compound	symmetry	system	functional	remark	result	expt.
ZnAl₂S₄ (zinc thioaluminate)	#82	germanium replacing aluminum (site 1 of 2), 25% Ge-doped	DFT (LDA)	-	calculated max. energy gap near EF 1.395 eV; calculated HOMO-LUMO gap 0.000 eV	undoped ZnAl2S4 (layered hexagonal): band gap 4.36 eV
BeZn₂S₂Te	#44	neutral tellurium-site vacancy, 30-atom supercell	DFT-PBE	-	calculated max. energy gap near EF 1.846 eV; calculated HOMO-LUMO gap 1.846 eV	-
Mg₂Cd₂Se₃Te	#156	-	DFT-PBE	-	calculated max. energy gap near EF 0.926 eV; calculated HOMO-LUMO gap 0.926 eV	-
HfZrTi₂O₈	#21	-	hybrid DFT (HSE06)	-	calculated max. energy gap near EF 3.779 eV; calculated HOMO-LUMO gap 3.779 eV	-
HfCl₄ (hafnium tetrachloride)	#2	neutral chlorine-site vacancy (1-fold site), 30-atom supercell	r²SCAN+rVV10	-	calculated max. energy gap near EF 2.821 eV; calculated HOMO-LUMO gap 1.021 eV	-
InAl₅P₂As₄	#25	oxygen replacing phosphorus (next to 4 Al), 1-in-4 replacement	DFT-PBEsol	-	calculated max. energy gap near EF 0.356 eV; calculated HOMO-LUMO gap 0.000 eV	-
NaC (sodium carbide)	#142	-	PBE+D3(BJ)	-	calculated max. energy gap near EF 3.381 eV; calculated HOMO-LUMO gap 3.381 eV	-
Mg₅ZnO₆	#8	neutral oxygen-site vacancy (site 5 of 6), 36-atom supercell	DFT-PBEsol	-	calculated max. energy gap near EF 1.909 eV; calculated HOMO-LUMO gap 1.909 eV	-
PbF4	I4/mmm	neutral F vacancy (2-fold site), 25-atom cell	PBE+D3(BJ)	-	calculated max. energy gap near EF 1.514 eV; calculated HOMO-LUMO gap 0.000 eV	-
WS₂ (tungsten disulfide)	-	neutral sulfur-site vacancy in a sheet, 36-atom supercell	DFT-PBEsol	-	calculated max. energy gap near EF 1.402 eV; calculated HOMO-LUMO gap 1.402 eV	-
ordered In₀.₅Ga₁.₅O₃	#8	-	HSE06@PBE	-	calculated max. energy gap near EF 3.595 eV; calculated HOMO-LUMO gap 3.595 eV	In0.5Ga1.5O3 (alloy, monoclinic beta-Ga2O3 type (dominant), C2/m): band gap 4.55 eV (film)
MoSeTe	#187	(0001) biaxial strain, ε∥ = +1%	DFT-PBEsol	-	calculated max. energy gap near EF 0.467 eV; calculated HOMO-LUMO gap 0.467 eV	-
Mg₂GaVP₄	#82	neutral gallium-site vacancy, 32-atom supercell	HSEsol	-	calculated max. energy gap near EF 0.719 eV; calculated HOMO-LUMO gap 0.719 eV; total magnetic moment per cell 3 μ_B; max. atomic spin moment ms 1.116 μ_B	-
WMoS4	P-6m2	-	GFN1-xTB (tight binding)	doubtful: it relaxed to a cell whose proportions differ from the given one's by over 8%	calculated max. energy gap near EF 0.935 eV; calculated HOMO-LUMO gap 0.935 eV	WMoS4 (alloy, P63/mmc): band gap 1.4 eV (photoluminescence at ambient conditions)
In4Te5S	Cm	-	DFT-PBEsol	-	calculated max. energy gap near EF 0.446 eV; calculated HOMO-LUMO gap 0.446 eV	-
ordered Ge₀.₂₅Si₀.₇₅O₂	#71	-	PBE0	-	calculated max. energy gap near EF 6.708 eV; calculated HOMO-LUMO gap 6.708 eV	-